First-principles data

Ta<sub>5</sub>Nb<sub>3</sub>O<sub>20</sub> (space group C2/m, monoclinic) by r2SCAN -> formation energy per atom -3.00 eV per atom
Ca<sub>2</sub>Mn<sub>2</sub>N<sub>3</sub> (space group C2/m, monoclinic) by r2SCAN -> net spin moment 0.00 μ_B/atom
Ag3TaS4 (space group I-42m) by HSE06 -> calculated bandgap 2.03 eV
MnP-type PtGe (space group Pnma), interstitial H by r2SCAN (remark: in a cell of 16 atoms) -> H binding energy (one added atom) -1.17 eV, change in cell volume induced by one extra hydrogen atom 9.1 Å³
VNi<sub>12</sub>CuZn<sub>2</sub> (space group I4/mmm, tetragonal), (1 1 1)-oriented surface by RPBE -> RPBE-calculated adsorption energy E<sub>ads</sub> for NH -0.61 eV, RPBE-calculated adsorption energy E<sub>ads</sub> for NH<sub>2</sub> -0.52 eV, E<sub>ads</sub>(NH) − E<sub>ads</sub>(NH<sub>2</sub>) (RPBE) -0.09 eV
Y<sub>9</sub>Hf<sub>10</sub>N<sub>20</sub> (space group P-3m1, trigonal), (0001)-oriented surface by r2SCAN -> work function φ 4.67 eV
Ti2Ir2PtZn (space group Cmmm), (311) surface by r2SCAN -> surface energy 1.60 J/m^2
Rb<sub>2</sub>HfSI<sub>4</sub> (space group P4/mmm, tetragonal), (1 1 0)-oriented surface, against: water by band alignment in G0W0 (on r2SCAN's bands) (remark: from the mean of two faces 0.8 eV apart; a learned potential puts a cut that couldn't be used 0.06 J/m² lower) -> limiting overpotential available for splitting neutral water at the most stable facet from one-shot GW 0.42 eV
AlSnTaO6 (space group P42nm), neutral O vacancy by r2SCAN -> vacancy-induced change in total magnetic moment 0.00 μ_B
Na7Mg8Au7HfSn3Sb2O28 (space group P1) by r2SCAN -> V/N 12.2 Å³ per atom
LaYCu2O2Se2 (space group Pmma), (001) surface, slab: large by the study of adsorption in HSE06+D4 (starting from r2SCAN's structures) -> CO adsorption energy (HSE06+D4) -0.83 eV
Zr36ReAl17C18 (space group Amm2) by r2SCAN (remark: the magnetic order is undecided) -> largest local moment 0.06 μ_B, saturation magnetisation μ_0M_s 0.01 T, absolute DOS spin polarization at E<sub>F</sub> 4 %
RuOsSi4 (space group Cmce) by HSE06 -> calculated bandgap 1.39 eV
Hf<sub>6</sub>CN<sub>5</sub> (space group C2/m, monoclinic) by r2SCAN -> shear modulus 177 GPa, E-modulus 436 GPa
iron(III) tantalate (FeTaO<sub>4</sub>) (space group P-42<sub>1</sub>m, tetragonal) by r2SCAN -> V/N 11.1 Å³ per atom
Nb12Si11B (space group Amm2), (231) surface by PBEsol -> surface energy 1.70 J/m^2
Be<sub>2</sub>NiMnAl<sub>2</sub>O<sub>8</sub> (space group P2<sub>1</sub>/m, monoclinic) by r2SCAN+U -> V/N 8.5 Å³ per atom
SrYAgS<sub>3</sub> (space group C2/m, monoclinic) by HSE06 -> calculated bandgap 1.78 eV
Y7ThN8 (space group P4332) by r2SCAN -> bulk modulus 171 GPa
Sr<sub>3</sub>Rh<sub>3</sub>Zn (space group Cmcm, orthorhombic) by r2SCAN+rVV10 -> V/N 23.2 Å³ per atom
Ba<sub>2</sub>La<sub>2</sub>Zn<sub>13</sub> (space group R-3m, rhombohedral) by r2SCAN+rVV10 -> net spin moment 0.00 μ_B/atom
Sn<sub>3</sub>O<sub>4</sub>F<sub>4</sub> (space group C2/c, monoclinic) by a fit to the RPA's screening (on r2SCAN's bands) -> screening wave vector 1.41 Å⁻¹
YAu<sub>3</sub>Zn<sub>2</sub> (space group Pmmn, orthorhombic) by r2SCAN -> calculated density 12.26 g/cm3, E<sub>hull</sub> (compound itself excluded from the hull) 2 meV atom⁻¹, cohesive energy E<sub>c</sub> 3.47 eV per atom, total density of states (TDOS) at E<sub>F</sub> 0.44 per eV per atom
ThB2O5 (space group P321) by PBE0 -> V/N 9.0 Å³ per atom; vs measured: ThB2O5 (C2/c): volume = 12.59 Å³/atom (diffraction)
AgIn<sub>5</sub>Hf<sub>2</sub>(BO<sub>3</sub>)<sub>8</sub> (space group R-3, rhombohedral) by r2SCAN -> calculated density 5.81 g/cm3, E<sub>hull</sub> (compound itself excluded from the hull) 21 meV atom⁻¹, cohesive energy E<sub>c</sub> 6.10 eV per atom
Nb<sub>2</sub>SiTe<sub>4</sub> (space group P2<sub>1</sub>/c, monoclinic) by HSE06 -> calculated smallest valence-to-conduction band separation at the same k-point 0.71 eV, calculated E<sub>gap</sub> with SO coupling 0.40 eV; vs measured: band gap = 0.39 eV (monoclinic layered, 77 K, scanning tunnelling spectroscopy)
Li<sub>2</sub>MgNi<sub>3</sub>O<sub>8</sub> (space group P4<sub>3</sub>32, cubic), (2 1 0)-oriented surface, spin-paired calculation by r2SCAN -> surface energy 1.83 J/m^2
NiIn<sub>14</sub>Ge<sub>6</sub>S<sub>28</sub> (space group P-1, triclinic), (0 0 1)-oriented surface by r2SCAN -> ionization energy 5.45 eV
Ru<sub>7</sub>RhB<sub>16</sub> (space group Imm2, orthorhombic), dilute Rh dopant by r2SCAN -> impurity solution enthalpy -0.21 eV, enthalpy of solution of the dopant at saturation 0.66 eV, change in supercell volume induced by a single dopant atom 0.6 Å³, binding energy E<sub>bind</sub> between a dopant atom and a vacancy 0.46 eV
Ba23SnMo8O48 (space group P1) by r2SCANh -> formation energy per atom -2.75 eV per atom
KInSe (space group P6<sub>3</sub>mc, hexagonal) by r2SCAN+rVV10 -> net spin moment 0.00 μ_B/atom
Hg<sub>2</sub>Zn<sub>2</sub>Se<sub>3</sub>S (space group C2, monoclinic), (1 0 -2)-oriented surface by r2SCAN -> surface energy 0.31 J/m^2